GaBP2 (No. 156) (biaxial ε_∥ = +2%, (0001) plane) was studied in GW (G0W0 from PBE), where its computed minimum direct band gap equals 1.575 eV.

When Cu2BaSe2 (Pnma) is measured, the optical gap is 1.8 eV (roughly, at room temperature, by optical transmission and diffuse reflectance, on a polycrystal). Within r2SCAN+SOC, Cu2BaSe2 (No. 139) (biaxial ε_∥ = -0.5%, (001) plane) is found to have a computed minimum direct band gap of 0.633 eV.

Measurements on unstrained ZnO (zinc blende, F-43m) find a band gap of 3.27 eV. zincblende zinc(II) oxide (biaxial ε_∥ = -1.2%, (001) plane) was studied in GW (G0W0 from LDA), where its computed minimum direct band gap equals 2.146 eV.

Experimentally, Al0.75Ga0.25N (alloy, wurtzite, P63mc) has a band gap of 5.25 eV (film, 300 K, deep-UV photoluminescence). GaAl3N4 (I-42m) was studied in HSE06@PBE, where its computed minimum direct band gap equals 4.671 eV.

Measurements on CaF2 (Fm-3m) find a smallest direct gap of 12.1 eV (far-UV reflectance). Within TPSS, calcium difluoride (No. 225) is found to have a computed minimum direct band gap of 8.138 eV.

B3N2As (I-4m2) was studied in PBEsol, where its computed minimum direct band gap equals 0.891 eV.

Measurements on BN (hexagonal (layered), P63/mmc) find a smallest direct gap of 6.42 eV (film, 300 K, photocurrent excitation spectroscopy). Within HSE06@PBE, w-BN (P63mc) (at 7.5 GPa) is found to have a computed minimum direct band gap of 10.09 eV.

Within HSE06, ordered Ge0.5Si0.5C (No. 187) (under uniaxial strain of -2% in the [1-100] direction) is found to have a computed minimum direct band gap of 2.342 eV.

In the lab, RbCl (Fm-3m) shows a band gap of 8.2 eV (rocksalt, 80 K, direct, Γ15(3/2)-Γ1 interband threshold, optical absorption). Within PBE, B1 rubidium chloride is found to have a computed minimum direct band gap of 4.839 eV.

zincblende Si0.5Ge0.5 (No. 216) (external pressure of 1 GPa) was studied in GW (G0W0 from PBE), where its computed minimum direct band gap equals 2.358 eV.

Experiment gives unstrained AlSb (zincblende, F-43m) a smallest direct gap of 2.22 eV (298 K, electroreflectance). Within PBE+D3, AlSb (F-43m) (-3% uniaxial strain along [110]) is found to have a computed minimum direct band gap of 1.274 eV.

Within HSE06@PBE, LaRbO2 (No. 166) (external pressure of 2.5 GPa) is found to have a computed minimum direct band gap of 4.847 eV.

Within HSE06, KLaO2 (R-3m) is found to have a computed minimum direct band gap of 5.218 eV.

Within HSE06, ordered CdS0.5Te0.5 (No. 115) is found to have a computed minimum direct band gap of 1.386 eV.

ordered Mg0.5Zn0.5Te (No. 115) (biaxial ε_∥ = -4.5%, (001) plane) was studied in LAK, where its computed minimum direct band gap equals 2.285 eV.

Experiment gives unstrained BAs (zinc blende, F-43m) a smallest direct gap of 4.12 eV (300 K, spectroscopic ellipsometry). Within GW (G0W0 from PBE), cubic boron monoarsenide (No. 216) (biaxial ε_∥ = -1.5%, (001) plane) is found to have a computed minimum direct band gap of 4.021 eV.

2H-NbLiS2 was studied in PBE0@PBE, where its computed minimum direct band gap equals 2.778 eV.

In the lab, BP (F-43m) shows a smallest direct gap of 4.25 eV (film, photo- and electroreflectance). Within GFN1-xTB (tight binding), zinc-blende BP (F-43m) (+1.6% uniaxial strain along [001]) is found to have a computed minimum direct band gap of 3.073 eV.

Zn2CaAs2 (No. 164) (external pressure of 2 GPa) was studied in HSE06@PBE, where its computed minimum direct band gap equals 1.300 eV.

trilithium arsenide (No. 194) was studied in PBE, where its computed minimum direct band gap equals 1.724 eV.

Experiment gives unstrained PbS (rocksalt, Fm-3m) a smallest direct gap of 0.41 eV (300 K, direct). Within r2SCAN, galena (lead sulphide) (No. 225) (biaxial ε_∥ = -1.5%, (111) plane) is found to have a computed minimum direct band gap of 0.617 eV.

Experiment gives GaP (F-43m) a smallest direct gap of 2.78 eV (zincblende, 300 K, at zone centre). zincblende gallium(III) phosphide (No. 216) was studied in GW (G0W0 from PBE), where its computed minimum direct band gap equals 2.669 eV.

When unstrained Mg2SiO4 (forsterite, Pnma) is measured, the band gap is 8.7 eV (300 K, normal-incidence specular reflectance). Within HSE06@PBE, dimagnesium silicate (No. 227) (biaxial ε_∥ = -0.8%, (001) plane) is found to have a computed minimum direct band gap of 7.047 eV.

When unstrained PbSe (rocksalt, Fm-3m) is measured, the smallest direct gap is 0.29 eV (300 K). rocksalt lead(II) selenide (No. 225) (under uniaxial strain of +1.5% in the [001] direction) was studied in HSE06@PBE, where its computed minimum direct band gap equals 0.573 eV.